AsSAt [P21/m]
functional: r2SCAN
remark: without LO-TO splitting
top optical phonon: 345 cm⁻¹

C54 RuAl2, uniaxial strain ∥ [010]: -1.5%
functional: PBEsol
remark: without LO-TO splitting
top optical phonon: 468 cm⁻¹

Ni2CuAl3 [Cmmm]
functional: HSE06
remark: without LO-TO splitting
top optical phonon: 337 cm⁻¹

SrMg3SnN4 [Cm], (001) biaxial strain, ε = +0.75%
functional: HSE06
remark: without LO-TO splitting
top optical phonon: 729 cm⁻¹

Cu2In2SnSb [P-4m2]
functional: PBEsol
remark: without LO-TO splitting
top optical phonon: 162 cm⁻¹

ordered Mg0.4Hg0.4Zn0.2S [R3m], (11-20) biaxial strain, ε = -1.5%
functional: HSE06
remark: without LO-TO splitting
top optical phonon: 401 cm⁻¹

CrCdInF6 [P312]
functional: r2SCAN
remark: without LO-TO splitting
top optical phonon: 503 cm⁻¹

Sr2CaO3 [P-3m1], (0001) biaxial strain, ε = +0.5%
functional: PET-OMat-S (machine-learned potential)
remark: without LO-TO splitting
top optical phonon: 445 cm⁻¹

Ti2Ge5C7 [R3m]
functional: r2SCAN
remark: without LO-TO splitting
top optical phonon: 776 cm⁻¹

TiPd2Sb [P4/mmm]
functional: HSE06
remark: without LO-TO splitting
top optical phonon: 244 cm⁻¹

YTi2Ru3 [P4/mmm]
functional: PET-OMat-S (machine-learned potential)
remark: without LO-TO splitting
top optical phonon: 337 cm⁻¹

NbCrN [P4/nmm], +2% uniaxial strain along [001]
functional: HSE06
remark: without LO-TO splitting
top optical phonon: 598 cm⁻¹

Pt3Pd5 [R-3m]
functional: EAM (force field)
remark: without LO-TO splitting
top optical phonon: 229 cm⁻¹

Cu2ZnGeTe4 [I-4], +1% biaxial strain in the (110) plane, other dimensions held
functional: r2SCAN
remark: without LO-TO splitting
top optical phonon: 209 cm⁻¹

MgSc2Se4 [R-3m]
functional: HSE06+D3
remark: without LO-TO splitting
top optical phonon: 370 cm⁻¹

ZrSn2S5Se [P3m1]
functional: rVV10
remark: without LO-TO splitting
top optical phonon: 329 cm⁻¹

MgTaRuIr [F-43m]
functional: PET-OMAD-S (machine-learned potential)
remark: without LO-TO splitting
top optical phonon: 330 cm⁻¹

Si4CGe3 [Amm2]
functional: r2SCAN
remark: without LO-TO splitting
top optical phonon: 642 cm⁻¹

LuH2Cl [R-3m], fixed LuH2Br cell
functional: rVV10
remark: without LO-TO splitting
top optical phonon: 1265 cm⁻¹

La4O4TeS [Cmmm]
functional: HSE06
remark: without LO-TO splitting
top optical phonon: 546 cm⁻¹

Pb5C4Ge [I-4m2], +1% (001) biaxial strain, out-of-plane dimension fixed
functional: PBEsol
remark: without LO-TO splitting
top optical phonon: 495 cm⁻¹

ScTiMn4 [F-43m], (111) biaxial strain, ε = -1%
functional: PET-OMat-S (machine-learned potential)
remark: without LO-TO splitting
top optical phonon: 352 cm⁻¹

Ca2HgF6 [Immm], +2.4% biaxial strain in the (001) plane, other dimensions held
functional: r2SCAN
remark: without LO-TO splitting
top optical phonon: 353 cm⁻¹

In3GaSbAs3 [Amm2], +3.6% biaxial strain in the (100) plane, other dimensions held
functional: SevenNet-0 (machine-learned potential)
remark: without LO-TO splitting
top optical phonon: 176 cm⁻¹

MoSi4C5 [P3m1]
functional: PBEsol
remark: without LO-TO splitting
top optical phonon: 855 cm⁻¹

Ba3PbSn2O9 [P-3m1]
functional: r2SCAN
remark: without LO-TO splitting
top optical phonon: 737 cm⁻¹

CaAg2SiS4 [I222]
functional: PET-MAD-S 1.6+D3(BJ) (machine-learned potential)
remark: without LO-TO splitting
top optical phonon: 513 cm⁻¹

ScSbNi2O6 [R3]
functional: PBEsol
remark: not the ground state; without LO-TO splitting
top optical phonon: 664 cm⁻¹
experiment: highest zone-centre phonon 723 cm⁻¹ (polycrystal, unpolarised Raman)

SrZrF6 [Cmme]
functional: PBEsol
remark: without LO-TO splitting
top optical phonon: 565 cm⁻¹

YInSc2B2N6 [Cm]
functional: r2SCAN
remark: without LO-TO splitting
top optical phonon: 1400 cm⁻¹

Pb3S2Se [Cmc2_1], fixed Hg3S2Se cell
functional: PBEsol
remark: doubtful: differences from other cells or methods may come from unequal k-meshes, smearings or other settings; without LO-TO splitting
top optical phonon: 267 cm⁻¹

CdHg4Se3Te2 [Imm2]
functional: PBEsol
remark: without LO-TO splitting
top optical phonon: 169 cm⁻¹